First-principles data

Formula	Symmetry	Method	Result	observed
Ce3Ni7Al13Ge6	R3m	r2SCAN meta-GGA	volume 16.9 Å³/atom	-
EuSi(PO4)2	P-3	r2SCAN meta-GGA	density ρ 4.51 g cm⁻³; energy relative to competing phases 45 meV per atom; E_coh 5.80 eV/atom	-
Hf2OsTe2	#166	r2SCAN meta-GGA	heat of formation -0.39 eV/atom	-
AgMg2AlS4	#31	r2SCAN+rVV10	net spin moment 0.00 μB per atom	-
Ti2ReB3	#63	r2SCAN meta-GGA	density ρ 8.68 g cm⁻³; energy relative to competing phases 74 meV per atom; E_coh 6.78 eV/atom; density of states at the Fermi level 0.24 per eV per atom	-
BaMoAl4Ge2	P4/mmm	r2SCAN meta-GGA	bulk modulus B_0 70 GPa	-
Rb2CdO2	Pbcn	DFT (PBE)	volume 22.2 Å³/atom	-
PHF4	Cmcm	r2SCAN+D4	lattice energy 43.8 kJ mol⁻¹	-
Ta2OsIr	#139	DFT (PBE)	calculated energy gap 0.00 eV	-
Li6Sc3Si5	#71	DFT (PBE)	density ρ 2.33 g cm⁻³; energy relative to competing phases 124 meV per atom; E_coh 3.59 eV/atom; density of states at the Fermi level 0.35 per eV per atom	-
ordered Cs0.5Na0.5AsO3	#5	r2SCAN meta-GGA	volume 19.3 Å³/atom	-
Li2AuAl	#216	r2SCAN meta-GGA	calculated energy gap 0.00 eV	-
Ba2HgSb2	#36	r2SCAN meta-GGA	net spin moment 0.00 μB per atom	-
BaTi2As2O	P4/mmm	r2SCAN meta-GGA	highest magnetic moment on any atom 0.51 μB; spontaneous magnetization 0.00 T; abs(P(E_F)) 0.0 %; energy advantage of parallel spin alignment over the best alternative arrangement -42 meV per magnetic atom	-
Fe2VO5	#2	r2SCAN+rVV10	calculated energy gap 0.00 eV	-
KBeMnF6	#15	HSE06 hybrid DFT	volume 14.2 Å³/atom	-
La2Au2ZnSn	#26	r2SCAN meta-GGA	net spin moment 0.00 μB per atom	-
CuCrSnSe4	#74	r2SCAN meta-GGA	calculated energy gap 0.20 eV	CuCrSnSe4 (cubic, Fd-3m): band gap = 0.5 eV
LiPd2AlO6	#12	r2SCAN+rVV10	bulk modulus B_0 82 GPa	-
As2P12Se6	#1	r2SCAN+D4	calculated min. direct gap 1.71 eV	-
K2TlBrF4	P4/mmm	r2SCAN meta-GGA	net spin moment 0.00 μB per atom	-
Y5Mg3H8	P4/mmm	r2SCAN meta-GGA	net spin moment 0.00 μB per atom	-
BaS3	#113	HSE06 hybrid DFT	calculated energy gap 2.47 eV	BaS3 (P-421m): band gap = 2.51 eV (nanostructure, diffuse reflectance)
FrBiF6	#225	r2SCAN meta-GGA	volume 32.4 Å³/atom	-
WMo3O8	P1	r2SCAN meta-GGA	highest magnetic moment on any atom 0.38 μB; spontaneous magnetization 0.01 T; abs(P(E_F)) 33 %; energy advantage of parallel spin alignment over the best alternative arrangement -6 meV per magnetic atom	-
Cr2SbO6	#136	PBE+U	net spin moment 0.56 μB per atom	-
Eu3ZnN	#221	r2SCAN meta-GGA	highest magnetic moment on any atom 6.66 μB; spontaneous magnetization 2.08 T; abs(P(E_F)) 78 %; energy advantage of parallel spin alignment over the best alternative arrangement 29 meV per magnetic atom	-
RuRh7Ga8	#221	r2SCAN meta-GGA	net spin moment 0.00 μB per atom	-
MnPbAs	P4/nmm	r2SCAN meta-GGA	density ρ 7.94 g cm⁻³; E_coh 3.16 eV/atom; density of states at the Fermi level 0.348 per eV per atom	-
CsCa2Au2	#139	DFT (PBE)	volume 33.8 Å³/atom	-
RbScTe2	#166	DFT (PBE)	density ρ 4.62 g cm⁻³; energy relative to competing phases -59 meV per atom; E_coh 3.67 eV/atom	-
BaPt2Cu3	#191	r2SCAN meta-GGA	heat of formation -0.31 eV/atom	-